compound & space group & system & functional & result & expt. \\
\hline
CsKScBiSe4 & P2/m & - & PET-OMAD-S (machine-learned potential) & lowest optical phonon at the zone centre (negative if imaginary) 42.24 cm⁻¹ & - \\
HgSe & R3m & - & Stillinger-Weber (force field) & lowest optical phonon at the zone centre (negative if imaginary) 21.94 cm⁻¹ & - \\
cassiterite (stannic oxide) & - & ε$_{biax}$ = +1.2% in the (110) plane & GGA-PBEsol & lowest optical phonon at the zone centre (negative if imaginary) 116.2 cm⁻¹; mean lattice thermal conductivity at 300 K 33.16 W/(m K); lattice thermal conductivity across the c axis at 300 K 28.23 W/(m K); lattice thermal conductivity along the c axis at 300 K 43.03 W/(m K); mean lattice thermal conductivity at 300 K with a single isotope of each element 34.71 W/(m K) & unstrained SnO2 (P42/mnm): thermal conductivity = 0.29 W/(cm K), thermal conductivity = 98 W/(m K) (along c, 300 K); unstrained SnO2 (rutile, P42/mnm): thermal conductivity = 55 W/(m K) (in the basal plane) \\
B$_{2}$Al$_{3}$P$_{2}$As$_{3}$ & R3m, No. 160 & - & r²SCAN & lowest optical phonon at the zone centre (negative if imaginary) 61.83 cm⁻¹; mean lattice thermal conductivity at 300 K 22.73 W/(m K); lattice thermal conductivity across the c axis at 300 K 27.00 W/(m K); mean lattice thermal conductivity at 300 K with a single isotope of each element 22.85 W/(m K) & - \\
Cd5Se3Te2 & Imm2 & - & GGA-PBEsol & lowest optical phonon at the zone centre (negative if imaginary) 29.90 cm⁻¹ & - \\
KY2F7 & Cmmm & on the lattice of KSc2F7 & r²SCAN & lowest optical phonon at the zone centre (negative if imaginary) -182.3 cm⁻¹; mean electronic relative permittivity 2.221; long-wavelength refractive index (mean over directions) 1.490 & - \\
Sr2IrH5 & I4mm & +2.4% uniaxial strain along [001] & HSE06 & lowest optical phonon at the zone centre (negative if imaginary) 110.1 cm⁻¹ & - \\
Mg2La2Ag3AuIn2 & C2 & on the lattice of Mg2La2Ag3AuAl2 & SevenNet-0 (machine-learned potential) & lowest optical phonon at the zone centre (negative if imaginary) 21.89 cm⁻¹ & - \\